First-principles data

r2SCAN run on FeB-type TiSi (Pnma) finished: shear elastic modulus = 106.2 GPa, Young's modulus = 259 GPa [experiment: Young's modulus = 214.84 GPa]
HSE06 run on Pd3Br2Cl4 (C2/m) finished: calculated smallest direct band-gap energy Eg,dir = 2.22 eV
r²SCAN+rVV10 run on InO(OH) (Pmn21) finished: volume per atom = 9.9 Å³/atom [experiment: volume = 9.80 Å³/atom (diffraction)]
PBE+U run on Cs2MnPdCl6 (I4/mmm) finished: volume per atom = 30.1 Å³/atom
r2SCAN run on TiNbS2 (Pmm2), ISPIN = 1 finished: ΔEf = -1.37 eV/atom
r2SCAN run on TaFeGe (P4/nmm) finished: shear elastic modulus = 71 GPa, Young's modulus = 191 GPa
r2SCAN run on ZrCo3B2 (P6/mmm), no spin finished: compression modulus = 264 GPa
the Hubbard-I limit (on PBEsol, with multiplets scaled to measurement) run on BaEu2ZnO5 (Immm) finished: ECT (VB → 4f) = 3.02 eV, valency of the lanthanide ion within Hubbard-I = 3